First-principles data

Task: estimate the GGA-PBE result for Co3 Ge1 Pd1 Si3 (R3) (+2% biaxial strain parallel to (0001)).
Answer: DOS within ~0.2 eV of EF 0.444 states/eV per atom, ΔE vs. the undeformed cell 8.329 meV atom⁻¹ and average in-plane normal stress (+ tensile, − compressive) 5.293 GPa

Task: estimate the GGA-PBEsol result for CsCl-type LaHg (Pm-3m).
Answer: volume 28 Å^3/atom
Measurements on it find a volume of 28.85 Å³/atom (diffraction).

Task: estimate the r²SCAN result for MoSeTe (P-6m2) (remark: doubtful).
Answer: mh* (harmonic average over directions) 0.879 m_e

Q: What does PET-MAD-S 1.6 (machine-learned potential) give for Ge4SSe3 (Pmmm) (remark: without LO-TO splitting)?
A: The highest-frequency Γ mode without LO–TO splitting is 185 cm-1.